At the HSEsol level, rock-salt TiN in Fm-3m (remark: without LO-TO splitting) shows a highest-frequency Γ mode without LO–TO splitting of 568 cm⁻¹. According to rVV10, sulvanite Cu3VS4 (remark: without LO-TO splitting) has a highest-frequency Γ mode without LO–TO splitting of 421 cm⁻¹. At the MS2 level, β-MnS (remark: without LO-TO splitting) shows a highest-frequency Γ mode without LO–TO splitting of 294 cm⁻¹. Experiment gives MnS (rock salt, Fm-3m) a highest zone-centre phonon of 185 cm⁻¹ (infrared reflectance). At the revPBE+D3 level, B1 LiCl (remark: without LO-TO splitting) shows a highest-frequency Γ mode without LO–TO splitting of 232 cm⁻¹. Experiment gives LiCl (Fm-3m) a highest zone-centre phonon of 201 cm⁻¹ (film, far-infrared transmission). According to PET-MAD, harmonic, on a structure that the potential relaxed and DFT didn't, zero-dimensional perovskite Cs4PbBr6 in R-3c, rhombohedral (remark: without LO-TO splitting) has a highest-frequency Γ mode without LO–TO splitting of 126 cm⁻¹. Experimentally, Cs4PbBr6 (R-3c) has a highest zone-centre phonon of 126 cm⁻¹ (film, Raman spectroscopy). At the RPBE level, Sc3CrO6 in R-3, rhombohedral (remark: without LO-TO splitting) shows a highest-frequency Γ mode without LO–TO splitting of 642 cm⁻¹. According to LAK, alpha-Cr2O3 (remark: without LO-TO splitting) has a highest-frequency Γ mode without LO–TO splitting of 671 cm⁻¹. At the rev-vdW-DF2 level, 2H-WSe2 (remark: without LO-TO splitting) shows a highest-frequency Γ mode without LO–TO splitting of 300 cm⁻¹. In experiments on WSe2 (P63/mmc), the highest zone-centre phonon is 310 cm⁻¹ (resonant Raman scattering). According to revPBE, zinc-blende CdTe in F-43m (remark: without LO-TO splitting) has a highest-frequency Γ mode without LO–TO splitting of 123 cm⁻¹. Measurements on CdTe (F-43m) find a highest zone-centre phonon of 141 cm⁻¹ (Raman scattering). According to DFT (PBE), CdCl2 in R-3m (remark: without LO-TO splitting) has a highest-frequency Γ mode without LO–TO splitting of 205 cm⁻¹. At the HSE06+D3 level, inverse spinel MgFe2O4 in Imma, orthorhombic (remark: D3 may have made this false; without LO-TO splitting) shows a highest-frequency Γ mode without LO–TO splitting of 736 cm⁻¹. At the r2SCANh level, rock-salt BaSe (remark: without LO-TO splitting) shows a highest-frequency Γ mode without LO–TO splitting of 108 cm⁻¹. Experiment gives it a highest zone-centre phonon of 100 cm⁻¹ (infrared reflection TO mode). According to HSE06 hybrid DFT, chalcopyrite-type ZnSnP2 (remark: without LO-TO splitting) has a highest-frequency Γ mode without LO–TO splitting of 361 cm⁻¹. At the vdW-DF3-opt2 level, PtSe2 in P-3m1, trigonal (remark: without LO-TO splitting) shows a highest-frequency Γ mode without LO–TO splitting of 213 cm⁻¹. According to r2SCAN-L, CsCl-type TlBr in Pm-3m, cubic (remark: without LO-TO splitting) has a highest-frequency Γ mode without LO–TO splitting of 36 cm⁻¹. Experimentally, it has a zone-centre TO phonon of 43 cm⁻¹ (table mostly at 300 K). According to HSE06 hybrid DFT, rock-salt BaO in Fm-3m (remark: without LO-TO splitting) has a highest-frequency Γ mode without LO–TO splitting of 96 cm⁻¹. In the lab, BaO (Fm-3m) shows a highest zone-centre phonon of 146 cm⁻¹ (infrared TO mode). At the revPBE+D3 level, antimonselite (Sb2Se3) (remark: without LO-TO splitting) shows a highest-frequency Γ mode without LO–TO splitting of 215 cm⁻¹. Measurements on it find a highest zone-centre phonon of 213.3 cm⁻¹ (orthorhombic Pbnm, single crystal, Raman spectroscopy). According to vdW-DF3-opt2, Cs2SnI6 double perovskite (remark: without LO-TO splitting) has a highest-frequency Γ mode without LO–TO splitting of 154 cm⁻¹. At the revPBE level, orthorhombic Cs2SO4 (remark: without LO-TO splitting) shows a highest-frequency Γ mode without LO–TO splitting of 1072 cm⁻¹. At the PBE0 level, pyrope garnet Mg3Al2Si3O12 (remark: without LO-TO splitting) shows a highest-frequency Γ mode without LO–TO splitting of 1075 cm⁻¹. According to PBE+D3, rock-salt CrN (remark: without LO-TO splitting) has a highest-frequency Γ mode without LO–TO splitting of 548 cm⁻¹. Experiment gives CrN (Fm-3m) a highest zone-centre phonon of 403 cm⁻¹ (film, 300 K, far-infrared ellipsometry). At the optB88-vdW level, ZrSnS3 in Pnma, orthorhombic (remark: without LO-TO splitting) shows a highest-frequency Γ mode without LO–TO splitting of 325 cm⁻¹. Experiment gives it a highest zone-centre phonon of 331.5 cm⁻¹ (single crystal, 5 K, Raman). According to vdW-DF2, chalcopyrite AgGaS2 (remark: without LO-TO splitting) has a highest-frequency Γ mode without LO–TO splitting of 304 cm⁻¹. Experimentally, it has a highest zone-centre phonon of 368.3 cm⁻¹ (E(TO) mode). At the r2SCAN+D3 level, rock-salt CoO in Fm-3m (remark: D3 may have made this false; without LO-TO splitting) shows a highest-frequency Γ mode without LO–TO splitting of 335 cm⁻¹. Measurements on it find a highest zone-centre phonon of 336 cm⁻¹ (at room temperature, by infrared reflectivity, on a single crystal).